Calculations on Si7C (space group Pmm2) (+1.2% uniaxial strain along [010]) with LDA yield a volume of 16.9 Å³ per atom.
Calculations on In2TeS4 (space group I4/m) with PET-OMAD-S (machine-learned potential) yield a shear modulus (Hill average) of 16.68 GPa, a Young's modulus (Hill average) of 39.57 GPa, an elastic constant C11 of 41.80 GPa, an elastic constant C12 of 0.34 GPa, an elastic constant C13 of 9.88 GPa and an elastic constant C33 of 78.94 GPa.
With HSE06, we obtain for ordered Sr0.2Ca0.8O (space group C2/m) (+1.6% biaxial strain in the (001) plane, other dimensions held) a calculated band gap of 5.11 eV.
With HSE06, we obtain for VMoNbC3 (space group Imm2) (remark: doubtful: it includes the strain energy of another functional's geometry) a formation energy of -0.32 eV per atom.
Calculations on CaOsRuO6 (space group P312) (on the lattice of SrOsRuO6) with HSE06 (remark: doubtful) yield a calculated smallest direct gap of 1.611 eV and a largest spin moment on one atom of 2.050 μB.
Calculations on CaP (space group P-62m) with HSE06 yield a calculated smallest direct gap of 1.765 eV.
Calculations on MgSrRh4 (space group F-43m) with PET-OMAD-S (machine-learned potential) yield a shear modulus (Hill average) of 19.30 GPa, a Young's modulus (Hill average) of 55.48 GPa, an elastic constant C11 of 150.8 GPa, an elastic constant C12 of 144.8 GPa, an elastic constant C44 of 50.95 GPa and a Poisson's ratio (Hill average) of 0.437.
Calculations on Li3Ag2AuF6 (space group C2/m) with r²SCAN+D3(BJ)-ATM (remark: doubtful) yield a hole mass (harmonic mean over directions) of 0.914 m_e.
Calculations on CsRb2LiF4 (space group Imm2) with PBEsol yield a lowest optical phonon at the zone centre (negative if imaginary) of 40.64 cm⁻¹, a mean electronic relative permittivity of 2.244 and a long-wavelength refractive index (mean over directions) of 1.498.
Calculations on ZrNbTiN3 (space group P-3m1) with HSE06 (remark: doubtful: it includes the strain energy of another functional's geometry) yield a formation energy of -1.56 eV per atom.
Calculations on SrSe3 (space group Pc) with r2SCAN (remark: doubtful) yield a mean electronic relative permittivity of 7.304 and a long-wavelength refractive index (mean over directions) of 2.703.
With LDA, we obtain for WSiGe (space group P3212) a formation energy of -0.13 eV per atom.
With PBEsol, we obtain for RhCoP (space group P4/nmm) a bulk modulus of 261 GPa.
With r2SCAN, we obtain for CuBi2CrO6 (space group C2/m) a volume of 12.2 Å³ per atom.
With MN12-SX, we obtain for AlPS2Se2 (space group P1) a calculated band gap of 2.87 eV.
Calculations on Cu2GaBS4 (space group I-4) (+4.5% uniaxial strain along [100]) with PBEsol yield a lowest optical phonon at the zone centre (negative if imaginary) of 80.05 cm⁻¹.
With PET-OMat-S (machine-learned potential), we obtain for InSb-IV (space group Cmcm) (remark: without LO-TO splitting) a highest zone-center phonon frequency of 141 cm⁻¹. In the lab, InSb (zinc blende, F-43m) shows a highest zone-centre phonon of 180 cm⁻¹ (Raman spectroscopy).
Calculations on BaO3 (space group Aea2) with r²SCAN+D3(BJ) yield a hole mass (harmonic mean over directions) of 2.399 m_e.
Calculations on Ag2Cu4AsPS8 (space group Pm) with PBEsol yield a volume of 18.4 Å³ per atom.
With PBEsol, we obtain for HgN2 (space group C2/m) a formation energy of 0.11 eV per atom.
With PBEsol, we obtain for InAl2GaN2Sb2 (space group Pm) a volume of 19.5 Å³ per atom.
With PBEsol, we obtain for SrMg2H6 (space group P-31m) (-2.25% biaxial strain in the (11-20) plane, other dimensions held) a lowest optical phonon at the zone centre (negative if imaginary) of -81.49 cm⁻¹.
Calculations on SnGeSi (space group P-3m1) (+5.4% shear strain between [11-20] and [1-100]) with HSE06 yield an energy relative to the unstrained cell of 10.96 meV/atom and a shear stress of 2.526 GPa.
Calculations on BaIn2 (space group P6/mmm) with PBEsol yield a bulk modulus of 31 GPa.